First-principles data

compound  space group  theory  remark  highest zone-center phonon frequency [cm-1]  observed
S3 Ti1  P2_1/m  revPBE+D3  without LO-TO splitting  533  highest zone-centre phonon = 556 cm⁻¹ (monoclinic, 300 K, Raman spectroscopy)
Ti3AlC2  P63/mmc  PBE0  without LO-TO splitting  696  highest zone-centre phonon = 663 cm⁻¹ (by Raman scattering)
Ag1 Bi1 Br6 Cs2  Fm-3m  r²SCANh  without LO-TO splitting  177  highest zone-centre phonon = 177.3 cm⁻¹ (single crystal, multi-wavelength Raman spectroscopy)
Cl4 O1 W1  I4  rev-vdW-DF2  without LO-TO splitting  773  -
hcp Zn  -  SCAN  without LO-TO splitting  133  highest zone-centre phonon = 4.57 THz (hcp, 80 K, Γ3+ mode)
Ge1 Li2 O3  Cmc2_1  r²SCAN0  without LO-TO splitting  846  -
Pt1 Se2  P-3m1  HSE06+D3  without LO-TO splitting  241  -
Cu2 Se4 Sn1 Zn1  I-42m  PBE+D3  without LO-TO splitting  225  Cu2 Se4 Sn1 Zn1 (I-4): highest zone-centre phonon = 236 cm⁻¹ (powder, Raman)
NaCl-type BaO  -  DFT-HSE06  without LO-TO splitting  96  highest zone-centre phonon = 146 cm⁻¹ (infrared TO mode)
B1 RbF  -  PBE+D3  without LO-TO splitting  146  highest zone-centre phonon = 156 cm⁻¹ (far-infrared reflection)
CdCl2  R-3m  BEEF-vdW  without LO-TO splitting  211  -
zero-dimensional perovskite Cs4PbBr6  R-3c  BLYP  without LO-TO splitting  110  Cs4PbBr6 (R-3c): highest zone-centre phonon = 126 cm⁻¹ (film, Raman spectroscopy)
N5 Ta3  Cmcm  PET-OMAD, harmonic, on a structure that the potential relaxed and DFT didn't  without LO-TO splitting  883  N5 Ta3 (orthorhombic N5 Ta3, Cmcm): highest zone-centre phonon = 910 cm⁻¹ (film, 300 K, Raman spectroscopy)
zinc-blende CdTe  F-43m  vdW-DF2  without LO-TO splitting  119  highest zone-centre phonon = 141 cm⁻¹ (Raman scattering)
rock-salt RbBr  Fm-3m  vdW-DF3-opt2  without LO-TO splitting  94  RbBr (Fm-3m): highest zone-centre phonon = 88 cm⁻¹ (film, far-infrared transmission)
Co1 Li3 Mn1 Ni1 O6  C2  rev-vdW-DF2  without LO-TO splitting  575  -